{"compound": "Al2 Nb1 O8 Ta1", "space_group": "Cm", "system": "-0.75% (001) biaxial strain", "method": "mBJ", "theoretical direct band gap [eV]": 4.579}
{"compound": "Al1 Ga1 In1 P3", "space_group": "P3m1", "method": "RPBE", "C13 [GPa]": 32.85, "C33 [GPa]": 140.3, "C44 [GPa]": 35.49}
{"compound": "Al2 As3 Ga1", "space_group": "I-4m2", "system": "-2% (001) biaxial strain", "method": "PBE", "minimum optical phonon frequency ω_min at the Γ point (imaginary modes negative) [cm^-1]": 77.44}
{"compound": "Al1 B5 N5 P1", "space_group": "Cm", "system": "strained +2.25% in shear between [100] and [010]", "method": "PET-MAD-S 1.6+D3(BJ) (machine-learned potential)", "strain-induced change in total energy [meV/atom]": 3.046, "τ_shear [GPa]": 4.005}
{"compound": "B3 Ir2", "space_group": "C2/m", "method": "PET-OMAD-S (machine-learned potential)", "volume [Å³/atom]": 9.9}
{"compound": "Pb9 Si1", "space_group": "R3m", "method": "PET-OMAD-S (machine-learned potential)", "minimum optical phonon frequency ω_min at the Γ point (imaginary modes negative) [cm^-1]": 12.02}
{"compound": "Li2RhPtGa4", "space_group": "R-3m", "system": "+2% biaxial strain in the (0001) plane", "method": "PBE", "unit-cell parameter a [angstrom]": 4.428, "lattice parameter c [angstrom]": 21.08, "density [g/cc]": 8.223, "average distance from each atom to its closest neighbor [angstrom]": 2.611, "min. Rh–1NN distance [angstrom]": 2.594, "first-shell Rh bond distance (max.) [angstrom]": 2.688}
{"compound": "Co1 Ge2 Pd1 Pt2 Si2", "space_group": "I4mm", "system": "+0.5% (001) biaxial strain", "method": "revPBE", "near-Fermi-level density of states (DOS, window half-width ≈ 0.2 eV) [states/eV per atom]": 0.233, "strain-induced change in total energy [meV/atom]": 0.502, "mean in-plane normal stress in the tension-positive convention [GPa]": 1.030}
{"compound": "L12 NiPt3", "method": "CHGNet 0.3.0 (machine-learned potential)", "remark": "not the ground state; without LO-TO splitting", "highest Γ-point phonon frequency [cm^-1]": 162}
{"compound": "B2 VRu", "space_group": "Pm-3m", "experiment": "volume = 13.50 Å³/atom (diffraction)", "method": "LDA", "volume [Å³/atom]": 12.9}
{"compound": "ordered Mg0.5Zn0.5O", "space_group": "P3m1", "system": "+2% (0001) biaxial strain", "experiment": "Mg0.5Zn0.5O (alloy, P63mc): band gap = 4.5 eV (film)", "method": "GW (G0W0 from PBE)", "theoretical direct band gap [eV]": 3.345}
{"compound": "TaP", "space_group": "P-6m2", "system": "+2.4% biaxial strain in the (0001) plane", "method": "PBEsol", "minimum optical phonon frequency ω_min at the Γ point (imaginary modes negative) [cm^-1]": 339.7}
{"compound": "SnGe3Si8", "space_group": "P3m1", "system": "-1% uniaxial strain along [0001]", "method": "PBE", "volume [Å³/atom]": 22.2}
{"compound": "Pb3 Sr1", "space_group": "Pm-3m", "system": "+3% (111) biaxial strain, out-of-plane dimension fixed", "method": "PBEsol", "remark": "doubtful", "mean Fermi speed [10⁵ m/s]": 5.029}
{"compound": "As2 Ga5 P1 Sb2", "space_group": "R3m", "system": "pressure: 1.5 GPa", "method": "PBE", "theoretical E_g [eV]": 0.00}
{"compound": "S5 Se1 W3", "system": "two-dimensional (2D) nanosheet, +2.25% uniaxial strain along the shortest lattice vector", "method": "BLYP", "theoretical E_g [eV]": 1.57}
{"compound": "Al4N3F3", "space_group": "C2", "method": "HSE06@PBE", "theoretical direct band gap [eV]": 4.699}
{"compound": "Sn1 Te4 Zr1", "space_group": "P-3m1", "method": "r2SCAN+D3(BJ)", "near-Fermi-level density of states (DOS, window half-width ≈ 0.2 eV) [states/eV per atom]": 0.250}
{"compound": "fluorite MgF2", "space_group": "Fm-3m", "system": "[110] axis strained uniaxially by -1%", "method": "vdW-DF-cx", "strain-induced change in total energy [meV/atom]": 0.161, "applied uniaxial stress (σ > 0 for tension) [GPa]": -0.572}
{"compound": "zinc-blende GaN", "space_group": "F-43m", "experiment": "GaN (P63mc): hole mass = 0.6 m_e (300 K)", "method": "TPSS", "hole eff. mass (directional harmonic avg.) [m0]": 0.322}
{"compound": "Gd1 Ru2", "space_group": "Fd-3m", "system": "-1.2% (001) biaxial strain", "method": "LDA", "volume [Å³/atom]": 16.9}
{"compound": "Fe1 Li4 O6 Os1", "space_group": "C2", "method": "PBE+U", "volume [Å³/atom]": 9.3}
{"compound": "high-temperature hexagonal CsCuCl3", "space_group": "P6_3/mmc", "system": "pressure: 3 GPa", "experiment": "CsCuCl3 (α, P63/mmc) at ambient pressure: a = 7.212, c = 6.141 Å (single crystal, 430 K, X-ray diffraction)", "method": "PBE", "unit-cell parameter a [angstrom]": 6.965, "lattice parameter c [angstrom]": 5.839, "density [g/cc]": 4.100, "average distance from each atom to its closest neighbor [angstrom]": 2.640, "min. Cl–1NN distance [angstrom]": 2.429, "first-shell Cl bond distance (max.) [angstrom]": 2.429}
{"compound": "H2 K1 Li1 S2", "space_group": "P-4m2", "system": "pressure: 16 GPa", "method": "r²SCAN", "theoretical direct band gap [eV]": 2.102}
{"compound": "Br2 Hg1", "space_group": "P4_2/nmc", "system": "-2% (001) biaxial strain", "method": "rev-vdW-DF2", "strain-induced change in total energy [meV/atom]": 1.443, "mean in-plane normal stress in the tension-positive convention [GPa]": -0.344}
{"compound": "Ge1 Si1 Sn1", "space_group": "Pmm2", "system": "[001] axis strained uniaxially by +1.5%", "method": "SCAN", "near-Fermi-level density of states (DOS, window half-width ≈ 0.4 eV) [states/eV per atom]": 0.088, "strain-induced change in total energy [meV/atom]": 1.478, "applied uniaxial stress (σ > 0 for tension) [GPa]": 1.161}
{"compound": "PbCd2SSe2", "space_group": "P-3m1", "system": "+2.4% biaxial strain in the (0001) plane", "method": "PBE0@PBE", "theoretical E_g [eV]": 1.42}
{"compound": "Lu2 Mg1 Ta1", "space_group": "Fm-3m", "method": "MACE-MPA-0 (machine-learned potential)", "formation energy [eV atom⁻¹]": 0.31}
{"compound": "Ca1 Hg2 Sb2", "space_group": "I4/mmm", "method": "LDA", "remark": "doubtful: it relaxed to a cell whose proportions differ from the given one's by over 8%", "near-Fermi-level density of states (DOS, window half-width ≈ 0.2 eV) [states/eV per atom]": 0.490}
{"compound": "Cd3PbSe4", "space_group": "Amm2", "method": "HSE06", "theoretical E_g [eV]": 0.68}
{"compound": "CsBaSb4", "space_group": "Pm", "system": "+1% biaxial strain in the (100) plane", "method": "PBE", "volume [Å³/atom]": 41.6}
{"compound": "Ag1 Cu1 Li4 P2", "space_group": "R3m", "method": "PBE", "formation energy [eV atom⁻¹]": -0.48}